Computed values

As measured, SiC (F-43m) has a hole mass of 0.45 m_e (3C). 3C-SiC was studied in DFT-PBEsol, where its mh* (harmonic average over directions) equals 0.491 m_0. When Sc (P63/mmc) at ambient pressure is measured, the volume is 24.97 Å³/atom (diffraction). hcp Sc in P63/mmc (at 4.5 GPa) was studied in DFT-PBE, where its atomic volume equals 22.9 Å3/atom. Experiment gives GaP (F-43m) a shear modulus of 55.3 GPa (isotropic average of measured elastic constants), a Young's modulus of 142 GPa, a C11 of 140.5 GPa (298 K), a C12 of 62.53 GPa (single crystal, 300 K) and a C44 of 70.47 GPa (single crystal, 300 K). zinc-blende GaP in F-43m was studied in DFT-PBEsol, where its polycrystalline shear modulus in the Voigt-Reuss-Hill approximation equals 52.68 GPa, its E_Hill equals 130.9 GPa, its elastic stiffness c11 equals 134.0 GPa, its elastic stiffness c12 equals 59.78 GPa and its elastic stiffness c44 equals 66.64 GPa. Within DFT-PBEsol, B3N2P in I-4m2 (on the lattice of B3N2As) is found to have an average nearest-neighbor distance of 1.708 Å and an average nearest-neighbor distance at the 4-coordinate P site of 1.902 Å. TiTaNb2C4 in P4/mmm was studied in DFT (r2SCAN), where its ΔHf equals -0.83 eV/atom. Within PET-OMat-S (machine-learned potential), BeZn2S2Se in P3m1 (biaxially strained by -1.5% in the (0001) plane) is found to have an energy difference ΔE with respect to the unstrained lattice of 3.885 meV per atom and an average in-plane stress (tensile positive) of -2.202 GPa. ScInN2 in P4/mmm (shear strain of +3.6% between the [001] and [110] directions) was studied in DFT-PBEsol, where its average nearest-neighbor distance equals 2.272 Å, its distance from indium to the closest atom in its first coordination shell equals 2.272 Å and its longest center-to-vertex distance in the In coordination polyhedron equals 2.301 Å. When LiIr (P-6m2) is measured, the volume is 13.36 Å³/atom (diffraction). LiIr in P-6m2 was studied in DFT (LDA), where its atomic volume equals 12.9 Å3/atom. In experiments on ScNi2Ga (Fm-3m), the volume is 13.67 Å³/atom (diffraction). Within DFT-PBEsol, Heusler ScNi2Ga is found to have an atomic volume of 13.2 Å3/atom. Experimentally, NaCl (Fm-3m) has a band gap of 9.0 eV (approximate, optical absorption). B1 NaCl was studied in GW (G0W0 from PBE), where its theoretical lowest direct band-gap energy E_dir equals 8.107 eV. Measurements on Si2N2O (Cmc21) find a formation enthalpy of -888 kJ/mol (powder, 298.15 K, Knudsen-cell mass spectrometry). Within revTPSS, sinoite (Si2N2O) (remark: doubtful: it includes the strain energy of another functional's geometry) is found to have a ΔHf of -1.68 eV/atom. Sn3PbO8 in Immm was studied in PBE+D3 (remark: doubtful: the cell and its end members may not have kept one structure), where its ΔE_mix vs. P42/mnm PbO2 and P42/mnm SnO2 equals 10.38 meV per atom. KCdAs in P4/nmm was studied in hybrid DFT (HSE06), where its theoretical Eg equals 0.87 eV. As measured, GaCuS2 (chalcopyrite, I-42d) has a highest zone-centre phonon of 372 cm⁻¹ (Raman spectroscopy). GaCuS2 in P3m1 was studied in PET-OMAD-S (machine-learned potential) (remark: without LO-TO splitting), where its ω_max(Γ) equals 378 cm⁻¹. As measured, BP (F-43m) has a volume of 11.77 Å³/atom (diffraction). BP in P63/mmc was studied in DFT (r2SCAN), where its atomic volume equals 10.3 Å3/atom. In experiments on ZrZn2 (Fd-3m), the volume is 16.86 Å³/atom (diffraction). MgCu2-type ZrZn2 was studied in DFT (LDA), where its atomic volume equals 15.6 Å3/atom.